DFT results

PBE run on Zn₃CdTe₄ (P4̄3m, No. 215) finished: volume = 30.9 Å³/atom
PET-OMat-S (machine-learned potential) run on AlGaH₆ (Imma, No. 74) finished: volume = 12.2 Å³/atom
PBE run on CsCl-type CsI finished: volume = 50.9 Å³/atom; vs experiment: volume 47.62 Å³/atom (diffraction)
rev-vdW-DF2 run on orthorhombic SnSe (Pnma, No. 62) finished: volume = 27.4 Å³/atom; vs experiment: SnSe (Fm-3m): volume 27.27 Å³/atom (diffraction)